Simulation summary

TiNiCu2 (P2_1/m, #11), under biaxial strain of -0.5% in the (001) plane by PET-OMAD-S (machine-learned potential) => volume 12.1 Å³ per atom
Na2InGaSe4 (Amm2, #38) by LAK => volume 29.1 Å³ per atom
Ti6Nb3FeRu2 (Cmmm), -4.5% uniaxial strain along [100] by MACE-MPA-0 (machine-learned potential) => volume 15.7 Å³ per atom
ZrCd2 (I4_1/amd, #141), under biaxial strain of -2.25% in the (001) plane by PET-OMAD-S (machine-learned potential) => volume 20.3 Å³ per atom
MgHg3S2Se2 (R3m, #160), under biaxial strain of -2% in the (0001) plane by LDA => volume 25.0 Å³ per atom
W4N3 (Cmmm, #65) by PET-MAD-S 1.6 (machine-learned potential) => volume 11.0 Å³ per atom
CuCN2 (R-3m, #166), ε_[0001] = -3%, uniaxial by MACE-MPA-0 (machine-learned potential) => volume 10.1 Å³ per atom [expt.: unstrained CuCN2 (Cmcm): volume 10.86 Å³/atom (diffraction)]
Ag2CdSiSTe3 (P1), P1 order with 67% unlike pairs by GGA-PBEsol => volume 28.1 Å³ per atom
Mn3NbIn8 (P3m1, #156), under an applied pressure of 10 GPa by GGA-PBEsol => volume 18.9 Å³ per atom
Sr12Ag2InGa (Cmmm) by GGA-PBEsol => volume 40.3 Å³ per atom
Cd2Zn4STe2Se3 (Cm) by HSE => volume 26.3 Å³ per atom
Nb2MoRu (P4/mmm) by GGA-PBEsol => volume 15.9 Å³ per atom